NiWO4 (P2/c), Ru substituting for Ni, 1 in 4 | HSE06 (remark: not the ground state) | theoretical widest DOS gap near the Fermi level E_F 1.893 eV | theoretical E_gap (HOMO-LUMO) 1.417 eV | net spin magnetisation per cell 6 Bohr magnetons | maximum spin magnetic moment on a single atom 1.757 Bohr magnetons [experiment: NiWO4 (P2/c): optical gap 3.0 eV (from a Tauc plot that assumes an indirect gap, at room temperature, by optical absorption, on a platelet of compacted powder)]
Cd₃Mg₃Se₂Te₄ (P3m1, #156) | HSE06 | theoretical widest DOS gap near the Fermi level E_F 1.746 eV | theoretical E_gap (HOMO-LUMO) 1.746 eV
M'-type TaYO₄, Na_Ta, 25% Na-doped | DD-r2SCANH (remark: doubtful) | theoretical widest DOS gap near the Fermi level E_F 3.432 eV [experiment: undoped TaYO4 (P2/c): band gap 5.1 eV (powder, absorption edge and luminescence excitation)]
MnLi₂F₅ (C2/c, #15), v_F⁰ (next to 2 Li and 2 Mn), cell size N_atoms = 32 | DD-r2SCANH (remark: doubtful) | theoretical widest DOS gap near the Fermi level E_F 3.082 eV
anorpiment (As₂S₃) | HSE06+D3(BJ) | theoretical widest DOS gap near the Fermi level E_F 2.628 eV | theoretical E_gap (HOMO-LUMO) 2.628 eV [experiment: As2S3 (monoclinic alpha (orpiment), P21/c): band gap 2.7 eV (optical absorption)]
Al₂Ga₃N₂P₃ (Cm, #8), As_N (next to 2 Al and 2 Ga), 1 out of 6 | MN15 | theoretical widest DOS gap near the Fermi level E_F 2.630 eV | theoretical E_gap (HOMO-LUMO) 2.630 eV
CdV₂Br₆, Va_Br⁰ (next to 1 Cd and 2 V) in a sheet, cell size N_atoms = 27 | HSE06 (remark: not the ground state) | theoretical widest DOS gap near the Fermi level E_F 2.557 eV | theoretical E_gap (HOMO-LUMO) 0.580 eV | net spin magnetisation per cell 17 Bohr magnetons | maximum spin magnetic moment on a single atom 2.544 Bohr magnetons
Ga₂AgS₃I (Cm, #8), N_S (next to 2 Ag and 2 Ga), 1 out of 15 | HISS (remark: doubtful) | theoretical widest DOS gap near the Fermi level E_F 1.280 eV
GaInN₂ (Cc, #9), v_N⁰ (site 2 of 4), cell size N_atoms = 32 | HSE06 | theoretical widest DOS gap near the Fermi level E_F 2.129 eV | theoretical E_gap (HOMO-LUMO) 0.000 eV [experiment: In0.5Ga0.5N (alloy, wurtzite, P63mc): band gap 1.75 eV (film, 295 K, optical absorption)]
ZrTeS4, neutral Te vacancy in a sheet, 36-atom cell | TM | theoretical widest DOS gap near the Fermi level E_F 1.162 eV | theoretical E_gap (HOMO-LUMO) 0.017 eV
MgZnS2 (P3m1) | DD-RSH-CAM | theoretical widest DOS gap near the Fermi level E_F 4.389 eV | theoretical E_gap (HOMO-LUMO) 4.389 eV
Cu₂Rb₃CsP₂ (Pm, #6), K_Cs, 1 out of 4 | DD-RSH-CAM | theoretical widest DOS gap near the Fermi level E_F 2.320 eV | theoretical E_gap (HOMO-LUMO) 2.320 eV
FeBa₃O₄ (R3̄c, #167), Ga_Fe, 1 out of 4 | mTASK | theoretical widest DOS gap near the Fermi level E_F 1.662 eV | theoretical E_gap (HOMO-LUMO) 0.049 eV
TlHg₂AgS₄ (I4̄2m, #121), Sb_Hg, 1 out of 8 | HSE06 | theoretical widest DOS gap near the Fermi level E_F 0.420 eV | theoretical E_gap (HOMO-LUMO) 0.000 eV
AgBa₈As₅ (I4̄, #82), Ge_As (site 1 of 2), 5% Ge-doped | B1WC (remark: doubtful) | theoretical widest DOS gap near the Fermi level E_F 0.883 eV
ThTlTe2Cl (P-1), Br substituting for Cl, 1 in 6 | MS0 | theoretical widest DOS gap near the Fermi level E_F 1.692 eV | theoretical E_gap (HOMO-LUMO) 1.692 eV
Ca₆S₅ (C2/m, #12), Hᵢ⁰, cell size N_atoms = 33 | HSE06 | theoretical widest DOS gap near the Fermi level E_F 2.556 eV | theoretical E_gap (HOMO-LUMO) 0.000 eV
Al₃Ga₅P₅As₃ (Pm, #6), Se_P (site 5 of 5), 1 out of 10 | HSE06 | theoretical widest DOS gap near the Fermi level E_F 0.610 eV | theoretical E_gap (HOMO-LUMO) 0.000 eV
Cs3KS2 (P-4m2), Se substituting for S, 1 in 8 | HISS | theoretical widest DOS gap near the Fermi level E_F 3.091 eV | theoretical E_gap (HOMO-LUMO) 3.091 eV
w-BN, Sb_B, 1 out of 24 | HSE06 | theoretical widest DOS gap near the Fermi level E_F 3.761 eV | theoretical E_gap (HOMO-LUMO) 1.990 eV [experiment: undoped BN (hexagonal, P63/mmc): band gap 6.4 eV (approximate)]
TlScK₂Cl₆ (R3, #146), Sr_K (site 1 of 2), 1 out of 8 | r2SCAN+rVV10 | theoretical widest DOS gap near the Fermi level E_F 3.778 eV | theoretical E_gap (HOMO-LUMO) 0.000 eV
wurtzite-derived BeSiN₂, Mo_Si, 1 out of 8 | HISS | theoretical widest DOS gap near the Fermi level E_F 3.541 eV | theoretical E_gap (HOMO-LUMO) 3.541 eV | net spin magnetisation per cell 2 Bohr magnetons
Cu2InAlS2Se2 (P1), Pb substituting for In, 1 in 4 | PBEsol | theoretical widest DOS gap near the Fermi level E_F 0.401 eV | theoretical E_gap (HOMO-LUMO) 0.000 eV
TlRbI₂ (R3̄m, #166), Pb_Tl, 1 out of 7 | HSE06 | theoretical widest DOS gap near the Fermi level E_F 2.781 eV | theoretical E_gap (HOMO-LUMO) 0.883 eV | net spin magnetisation per cell 1 Bohr magnetons
BiSb₃S₃Te₃, atomically thin sheet | HSE06 | theoretical widest DOS gap near the Fermi level E_F 1.000 eV | theoretical E_gap (HOMO-LUMO) 1.000 eV
Sn₂SSe (R3m, #160), v_Se⁰, cell size N_atoms = 28 | r2SCAN+rVV10 | theoretical widest DOS gap near the Fermi level E_F 0.311 eV | theoretical E_gap (HOMO-LUMO) 0.311 eV
Al₃Ga₂In₃P₈ (Cm, #8) | M05 | theoretical widest DOS gap near the Fermi level E_F 3.030 eV | theoretical E_gap (HOMO-LUMO) 3.030 eV
Gd2Si2O7 (P21/c), neutral O vacancy (site 3 of 4), 44-atom cell | DSH | theoretical widest DOS gap near the Fermi level E_F 5.059 eV | theoretical E_gap (HOMO-LUMO) 5.059 eV | net spin magnetisation per cell 56 Bohr magnetons | maximum spin magnetic moment on a single atom 6.979 Bohr magnetons
rutile SnO₂ (P4₂/mnm, #136), Se_Sn, 1 out of 8 | PBEsol | theoretical widest DOS gap near the Fermi level E_F 1.556 eV | theoretical E_gap (HOMO-LUMO) 1.556 eV [experiment: undoped SnO2 (tetragonal, P42/mnm): band gap 3.6 eV]
CuBC₄N₄ (P4̄3m, #215), Hf_Cu, 1 out of 4 | LDA | theoretical widest DOS gap near the Fermi level E_F 1.926 eV | theoretical E_gap (HOMO-LUMO) 0.000 eV
wolframite InTaO4 (P2/c), Cu substituting for Ta, 1 in 4 | HSE06 | theoretical widest DOS gap near the Fermi level E_F 3.587 eV | theoretical E_gap (HOMO-LUMO) 1.383 eV
KGeTaS₅ (P1̄, #2), Hf_Ta, 1 out of 6 | HSE06 | theoretical widest DOS gap near the Fermi level E_F 1.845 eV | theoretical E_gap (HOMO-LUMO) 0.000 eV